DFT results

ordered W₀.₅Mo₀.₅Se₂ (Pmmn, orthorhombic), +0.5% axial strain in the [010] direction
functional: PBE+D3(BJ)
longest Mo bond length in the first coordination shell: 2.532 Å
average strain perpendicular to the loading direction: -0.027 %

AlB2-type ScB2 (P6/mmm)
functional: RPBE
atomic volume: 10.2 Å3/atom
measured: volume = 10.08 Å³/atom (diffraction)

Al6N5As (Cm)
functional: r2SCAN
calculated minimum vertical band gap: 0.337 eV

BaFCl (P4/nmm)
functional: PBEsol+D3
hole effective mass (harmonic mean over directions): 1.421 m₀

ordered ZnS₀.₅Se₀.₅ (P3m1, trigonal)
functional: GLLB-SC
calculated E_gap: 2.61 eV

TaNbCN (Pmm2)
functional: PBE
lowest Γ-point phonon frequency excluding acoustic modes (imaginary reported as negative): 163.2 cm-1

Tl2MnGeTe4 (I-42m), -2.4% biaxial strain in the (001) plane
functional: PBEsol
maximum atom-resolved spin moment: 3.938 μ_B
strain energy: 4.673 meV atom⁻¹
average in-plane normal stress (+ tensile, − compressive): -1.131 GPa

cubic AlLaO₃ (Pm3̄m, cubic), -1% axial strain in the [110] direction
functional: GW (G₀W₀@PBE)
calculated E_gap: 4.65 eV
measured: unstrained AlLaO3 (amorphous): band gap = 5.6 eV

MoSSe, 2D sheet
functional: PBEsol
remark: without LO-TO splitting
highest-frequency Γ mode without LO–TO splitting: 442 cm-1

SnCSi₂S₈ (P3m1, trigonal)
functional: SevenNet-l3i5 (machine-learned potential)
atomic volume: 45.7 Å3/atom

SnCe₂SiO₈ (I4̄m2, tetragonal)
functional: PBE0
calculated E_gap: 3.67 eV

ordered ZnS₀.₈Se₀.₂ (R3m, rhombohedral)
functional: LDA
atomic volume: 19.6 Å3/atom

α-quartz SiO2 (P3121), +1.5% biaxial strain in the (0001) plane
functional: PBE+D3(BJ)
atomic volume: 12.4 Å3/atom
measured: unstrained SiO2 (P3121): volume = 12.56 Å³/atom (diffraction)

Ge₂BiIn₃Te₈ (Pm, monoclinic)
functional: PBEsol
calculated E_gap: 0.00 eV

VAgO₃ (Fd3̄m, cubic)
functional: r²SCAN+D3(BJ)
hole effective mass (harmonic mean over directions): 0.778 m₀

PbK₂ClF₆ (Fm3̄m, cubic)
functional: r2SCAN
length of lattice vector a: 9.483 Å
mass density: 3.386 g/cm^3
⟨d_NN⟩: 2.394 Å
minimum first-shell distance around K: 3.366 Å
longest K bond length in the first coordination shell: 3.366 Å

NbReTe₄ (P3m1, trigonal)
functional: rev-vdW-DF2
atomic volume: 25.9 Å3/atom

Sc₂SeTe₂, 2D sheet, +1.2% in-plane uniaxial strain perpendicular to the shortest lattice vector
functional: MACE-MPA-0 (machine-learned potential)
strain energy: 0.851 meV atom⁻¹
in-plane uniaxial stress (+ tensile, − compressive): 0.794 N/m

W₄VGe₃Si₇ (Cm, monoclinic), under biaxial strain of -2.4% in the (100) plane
functional: PET-OMat-S (machine-learned potential)
atomic volume: 13.5 Å3/atom

ScGe₂TaO₆ (Pmm2, orthorhombic)
functional: LDA
hole effective mass (harmonic mean over directions): 0.774 m₀

Hf₂ZrSiO₈ (P3m1, trigonal), 8 GPa
functional: PBEsol
atomic volume: 24.4 Å3/atom

Sn₄Co₃MgO₁₂ (Im3̄, cubic)
functional: r2SCAN
maximum atom-resolved spin moment: 2.650 μ_B

Al3PAsSb (P3m1)
functional: PBE+D3
remark: doubtful
effective mass of electrons: 0.33 m₀

SnO2, sheet, on the lattice of PtO2
functional: r²SCAN+rVV10
EA: 5.19 eV